Calculated properties

Calculations on As1 In3 N2 (No. 119) with r²SCAN yield a lattice constant a of 3.814 Å, a lattice constant c of 15.85 Å, a density of 6.444 g/cm³ and a mean distance to the nearest neighbour of 2.270 Å. With r2SCAN+D3(BJ), we obtain for Mo1 Re1 Se8 W2 (No. 44) (+1% biaxial strain in the (010) plane) a lattice constant a of 3.316 Å, a lattice constant b of 25.95 Å, a lattice constant c of 5.787 Å, a density of 8.548 g/cm³, a mean distance to the nearest neighbour of 2.520 Å and a shortest distance from Se to its first shell of neighbours of 2.483 Å. Calculations on N4 Ti5 (No. 87) with GGA-PBEsol yield a lattice constant a of 6.643 Å, a lattice constant c of 4.215 Å, a density of 5.273 g/cm³ and a mean distance to the nearest neighbour of 2.018 Å. Experiment gives O2 S1 (Aea2) a = 6.07, b = 5.94, c = 6.14 Å (143 K, diffraction, on the paper's own axes). Experiment gives O2 S1 (phase not stated) a density of 1.928 g/cm³ (82 K). Calculations on O2 S1 (No. 41) with HSE06+D3 yield a lattice constant a of 6.099 Å, a lattice constant b of 5.955 Å, a lattice constant c of 6.274 Å, a density of 1.867 g/cm³, a mean distance to the nearest neighbour of 1.423 Å and a shortest distance from S to its first shell of neighbours of 1.423 Å. Calculations on C1 Ge5 Si10 (No. 156) (+2% biaxial strain in the (0001) plane) with r²SCAN yield a lattice constant a of 3.879 Å, a lattice constant c of 25.05 Å, a density of 3.337 g/cm³, a mean distance to the nearest neighbour of 2.319 Å, a shortest distance from Si to its first shell of neighbours of 1.926 Å and a longest distance from Si to its first shell of neighbours of 2.424 Å. With GGA-PBEsol, we obtain for Mn1 Na2 Se4 Sn1 (No. 82) (-1.2% uniaxial strain along [001]) a lattice constant a of 6.856 Å, a lattice constant c of 9.527 Å, a density of 3.971 g/cm³, a mean distance to the nearest neighbour of 2.590 Å, a shortest distance from Se to its first shell of neighbours of 2.464 Å and a longest distance from Se to its first shell of neighbours of 2.993 Å. Calculations on ordered Al0.625Ga0.375P0.5As0.5 (No. 8) with r²SCAN yield a lattice constant a of 13.64 Å, a lattice constant b of 7.874 Å, a lattice constant c of 8.013 Å, a density of 3.598 g/cm³, a mean distance to the nearest neighbour of 2.365 Å and a β of the conventional cell of 124.6 °. Calculations on C4 Nb2 Si1 Zr1 (No. 160) with r²SCAN yield a lattice constant a of 3.151 Å, a lattice constant c of 30.74 Å, a density of 6.656 g/cm³ and a mean distance to the nearest neighbour of 2.183 Å. With GGA-PBEsol, we obtain for Fe3Co3Ni4 (P3m1) a lattice constant a of 2.459 Å, a lattice constant c of 20.23 Å, a density of 9.079 g/cm³ and a mean distance to the nearest neighbour of 2.448 Å. Experimentally, RbPaF6 (Cmme) has a = 8.048, b = 12.025, c = 5.861 Å (X-ray diffraction, on the paper's own axes). With r2SCAN+D3(BJ), we obtain for RbPaF6 (Cmme) (at 7.5 GPa) a lattice constant a of 7.608 Å, a lattice constant b of 9.489 Å, a lattice constant c of 6.535 Å, a density of 6.061 g/cm³, a mean distance to the nearest neighbour of 2.216 Å and a shortest distance from F to its first shell of neighbours of 2.095 Å. With r²SCAN, we obtain for Al1 Cu2 Pd1 (No. 123) a lattice constant a of 3.652 Å, a lattice constant c of 3.874 Å, a density of 8.371 g/cm³ and a mean distance to the nearest neighbour of 2.582 Å. With HSE, we obtain for ordered Ga0.2In0.6Al0.2N (No. 160) (-2.25% uniaxial strain along [11-20]) a lattice constant a of 3.369 Å, a lattice constant c of 41.73 Å, a density of 6.309 g/cm³, a mean distance to the nearest neighbour of 2.010 Å, a shortest distance from Ga to its first shell of neighbours of 1.919 Å and a longest distance from Ga to its first shell of neighbours of 2.044 Å. With r²SCAN, we obtain for As1 Au1 Ca1 (No. 187) a lattice constant a of 4.363 Å, a lattice constant c of 4.147 Å, a density of 7.577 g/cm³, a mean distance to the nearest neighbour of 2.767 Å and a shortest distance from Au to another atom of 2.519 Å. Calculations on F3 P1 (No. 173) (at 2 GPa) with rev-vdW-DF2 yield a lattice constant a of 5.430 Å, a lattice constant c of 4.607 Å, a density of 2.484 g/cm³, a mean distance to the nearest neighbour of 1.610 Å, a shortest distance from P to its first shell of neighbours of 1.610 Å and a longest distance from P to its first shell of neighbours of 1.610 Å. Experimentally, SrAl2O4 (P21) has a = 8.447, b = 8.816, c = 5.163 Å (diffraction, on the paper's own axes). With r²SCAN, we obtain for alpha-SrAl2O4 (-0.5% biaxial strain in the (100) plane) a lattice constant a of 5.188 Å, a lattice constant b of 8.769 Å, a lattice constant c of 8.410 Å, a density of 3.576 g/cm³, a mean distance to the nearest neighbour of 1.860 Å and a shortest distance from O to its first shell of neighbours of 1.743 Å. Calculations on Nb5 Ta2 (No. 12) with r²SCAN yield a lattice constant a of 9.887 Å, a lattice constant b of 4.678 Å, a lattice constant c of 5.478 Å, a density of 10.89 g/cm³, a mean distance to the nearest neighbour of 2.826 Å and a β of the conventional cell of 95.69 °. With r2SCAN+rVV10, we obtain for Mo3 Nb1 S1 Se7 (No. 156) (+0.8% biaxial strain in the (0001) plane) a lattice constant a of 3.354 Å, a lattice constant c of 25.79 Å, a density of 6.381 g/cm³, a mean distance to the nearest neighbour of 2.532 Å, a shortest distance from Nb to its first shell of neighbours of 2.576 Å and a longest distance from Nb to its first shell of neighbours of 2.578 Å. Calculations on Co1 Fe5 Ga2 (No. 55) (-0.5% uniaxial strain along [100]) with GGA-PBEsol yield a lattice constant a of 5.068 Å, a lattice constant b of 10.17 Å, a lattice constant c of 3.592 Å, a density of 8.570 g/cm³, a mean distance to the nearest neighbour of 2.507 Å and a shortest distance from Fe to its first shell of neighbours of 2.511 Å. With HSE06+D3, we obtain for ZrSnPtSe6 (P3m1) a lattice constant a of 3.757 Å, a lattice constant c of 18.02 Å, a density of 6.625 g/cm³, a mean distance to the nearest neighbour of 2.624 Å, a shortest distance from Se to its first shell of neighbours of 2.508 Å and a longest distance from Se to its first shell of neighbours of 2.685 Å. Calculations on Cs3SO4F (P-43m) with HSE yield a lattice constant a of 5.965 Å, a density of 4.021 g/cm³ and a mean distance to the nearest neighbour of 2.145 Å. Experimentally, unstrained ScVO4 (I41/amd) has a = 6.777, c = 6.134 Å (X-ray powder diffraction) and a density of 3600 kg/m³. With HSE, we obtain for zircon ScVO4 (+3% biaxial strain in the (001) plane) a lattice constant a of 6.992 Å, a lattice constant c of 5.999 Å, a density of 3.621 g/cm³, a mean distance to the nearest neighbour of 1.787 Å, a shortest distance from V to its first shell of neighbours of 1.700 Å and a longest distance from V to its first shell of neighbours of 1.700 Å. Measurements on C14H14N4O6 (P-1) find a = 3.671, b = 7.603, c = 12.478 Å (single crystal, 100 K, single-crystal X-ray diffraction, on the paper's own axes). With r2SCAN+D3(BJ), we obtain for C14H14N4O6 (No. 2) (remark: doubtful: two programs disagree under rVV10) a lattice constant a of 3.637 Å and a longest distance from H to its first shell of neighbours of 1.118 Å. With r²SCAN, we obtain for As4 B2 In3 Sb1 (No. 44) a lattice constant a of 3.890 Å, a lattice constant b of 3.973 Å, a lattice constant c of 29.85 Å, a density of 5.669 g/cm³, a mean distance to the nearest neighbour of 2.388 Å and a shortest distance from In to its first shell of neighbours of 2.574 Å. Calculations on C6H8Al2O4 (No. 2) (+1% uniaxial strain along [001]) with rVV10 yield a lattice constant a of 4.976 Å, a lattice constant b of 5.064 Å, a lattice constant c of 8.326 Å, a density of 1.671 g/cm³, a mean distance to the nearest neighbour of 1.156 Å and a shortest distance from H to its first shell of neighbours of 0.980 Å. Experimentally, MnPd2Sn (Fm-3m) has a = 6.383 Å (polycrystal, X-ray diffraction). Calculations on Heusler MnPd2Sn with r²SCAN yield a lattice constant a of 6.396 Å, a density of 9.812 g/cm³ and a mean distance to the nearest neighbour of 2.769 Å. In experiments on AuSn4 (Ccce), a = 6.547, b = 11.757, c = 6.496 Å (X-ray diffraction, on the paper's own axes). In experiments on AuSn4 (η, PtSn4 type, Aea2), the density is 9.2 g/cm³. Calculations on eta-AuSn4 (Ccce) (started as Ccce) with r²SCAN yield a lattice constant a of 6.492 Å, a lattice constant b of 12.04 Å, a lattice constant c of 6.535 Å, a density of 8.737 g/cm³, a mean distance to the nearest neighbour of 2.893 Å and a shortest distance from Au to another atom of 2.893 Å. With r2SCAN+D3(BJ), we obtain for ordered In0.125Ga0.875Te0.25Se0.75 (No. 156) (at 6 GPa) a lattice constant a of 3.737 Å, a lattice constant c of 30.79 Å, a density of 5.939 g/cm³, a mean distance to the nearest neighbour of 2.443 Å, a shortest distance from Te to its first shell of neighbours of 2.557 Å and a longest distance from Te to its first shell of neighbours of 2.717 Å. With r²SCAN, we obtain for Co2 Cu3 In5 (No. 156) (at 8 GPa) a lattice constant a of 2.991 Å, a lattice constant c of 21.03 Å, a density of 8.997 g/cm³, a mean distance to the nearest neighbour of 2.606 Å, a shortest distance from Cu to its first shell of neighbours of 2.411 Å and a longest distance from Cu to its first shell of neighbours of 2.672 Å. With rev-vdW-DF2, we obtain for Cr1 P1 Te3 (No. 12) (-1% biaxial strain in the (001) plane) a lattice constant a of 6.794 Å, a lattice constant b of 11.61 Å, a lattice constant c of 7.135 Å, a density of 5.798 g/cm³, a mean distance to the nearest neighbour of 2.561 Å and a shortest distance from Cr to its first shell of neighbours of 2.706 Å. Measurements on unstrained MoC (hexagonal, P-6m2) find a = 2.901, c = 2.786 Å (diffraction database reference). Measurements on unstrained MoC (γ, hexagonal, P-6m2) find a density of 8.7 g/cm³. With r²SCAN, we obtain for γ-MoC (No. 187) (+1.5% biaxial strain in the (0001) plane) a lattice constant a of 2.954 Å, a lattice constant c of 2.802 Å, a density of 8.465 g/cm³, a mean distance to the nearest neighbour of 2.207 Å, a shortest distance from Mo to its first shell of neighbours of 2.207 Å and a longest distance from Mo to its first shell of neighbours of 2.207 Å. With r²SCAN, we obtain for In3Ga2Sb5 (I-4m2) a lattice constant a of 4.517 Å, a lattice constant c of 32.00 Å, a density of 5.559 g/cm³, a mean distance to the nearest neighbour of 2.744 Å, a shortest distance from In to its first shell of neighbours of 2.815 Å and a longest distance from In to its first shell of neighbours of 2.821 Å. With r²SCAN, we obtain for Pb5Sn2Te7 (Immm) (Immm order with 48% unlike pairs) a lattice constant a of 4.589 Å, a lattice constant b of 6.490 Å, a lattice constant c of 32.14 Å, a density of 7.518 g/cm³ and a mean distance to the nearest neighbour of 3.225 Å.